Computed values

MACE-MPA-0 (machine-learned potential) predicts that MgSnP2O8 [C2/m] has a cell volume per atom of 12 Å³ per atom.

DFT-PBEsol gives Mg6PtAg2 [P-3m1] a cell volume per atom of 18 Å³ per atom.

MACE-MPA-0 (machine-learned potential) predicts that TiMoFe [Imma] has a cell volume per atom of 15 Å³ per atom.

As measured, AgGaSe2 (I-42d) has a volume of 24.26 Å³/atom (diffraction). DFT-HSE06 predicts that orthorhombic silver gallium selenide has a cell volume per atom of 25 Å³ per atom.

PET-OMat-S (machine-learned potential) predicts that AsTe [Fm-3m] has a cell volume per atom of 26 Å³ per atom.

MACE-MPA-0 (machine-learned potential) gives NiCu3 [Pmmn] a cell volume per atom of 12 Å³ per atom.

DFT-PBEsol gives Mg4ZrAg5 [P4/mmm] a cell volume per atom of 18 Å³ per atom.

DFT-PBEsol predicts that EuCoGe3 [I4mm] has a cell volume per atom of 18 Å³ per atom.

DFT-r2SCAN predicts that RaPtBr3Cl3 [Cm] has a cell volume per atom of 30 Å³ per atom.

DFT-HSE06 predicts that KYSiS4 [P21] has a cell volume per atom of 25 Å³ per atom.

DFT-PBEsol predicts that K4Ag3AuC8 [Fmmm] has a cell volume per atom of 24 Å³ per atom.

SevenNet-l3i5 (machine-learned potential) gives Ti6Al2C [Fm-3m] a cell volume per atom of 16 Å³ per atom.

HSE06+D3 gives TeAsI [P21/m] a cell volume per atom of 33 Å³ per atom.

PBEsol+D3(BJ) gives CaZnCl4 [I41/a] a cell volume per atom of 22 Å³ per atom.

DFT-PBEsol gives CsKNa2Se2 [P4mm] a cell volume per atom of 31 Å³ per atom.

SevenNet-l3i5 (machine-learned potential) predicts that Ti2BN [Cmcm] has a cell volume per atom of 10 Å³ per atom.

MS1 gives BaSrTi2O6 (BST50) [Imm2] (remark: doubtful) a cell volume per atom of 13 Å³ per atom.

DFT-PBEsol gives ordered Hg0.4Zn0.6S [Imm2] a cell volume per atom of 21 Å³ per atom.

Experimentally, HfPd3 (P63/mmc) has a volume of 15.57 Å³/atom (diffraction). r2SCAN+D3(BJ) gives HfPd3 [R-3m] a cell volume per atom of 16 Å³ per atom.

EAM (force field) predicts that Zr4CoPt [P4/mcc] has a cell volume per atom of 20 Å³ per atom.

DFT-r2SCAN gives Cu2La2O2SSe [P4mm] a cell volume per atom of 18 Å³ per atom.

PET-MAD-S 1.6 (machine-learned potential) predicts that LiAgF2 [P4/mmm] has a cell volume per atom of 13 Å³ per atom.

SevenNet-l3i5 (machine-learned potential) predicts that BaAu2SnS4 [I222] has a cell volume per atom of 28 Å³ per atom.

DFT-PBEsol gives HfTiRu6C [F-43m] a cell volume per atom of 13 Å³ per atom.

DFT-PBEsol gives YSc3Al2N6 [Cm] a cell volume per atom of 11 Å³ per atom.

MACE-MPA-0 (machine-learned potential) predicts that Mo2CoB2 [Immm] has a cell volume per atom of 10 Å³ per atom.

EAM (force field) gives Fe3Pt2Ni [C2/m] a cell volume per atom of 12 Å³ per atom.

HISS predicts that BaCu2Al [C2/m] has a cell volume per atom of 23 Å³ per atom.

r2SCAN+rVV10 gives BiSbV2O8 [I-4] a cell volume per atom of 12 Å³ per atom.

Experiment gives Pt (Fm-3m) a volume of 15.09 Å³/atom (diffraction). r2SCAN+SOC gives Pt (platinum) a cell volume per atom of 15 Å³ per atom.

PET-OMAD-S (machine-learned potential) gives Mg3CdZnS3Se2 [Cm] a cell volume per atom of 24 Å³ per atom.

PET-MAD-S 1.6 (machine-learned potential) predicts that Au3Al [Fmmm] has a cell volume per atom of 17 Å³ per atom.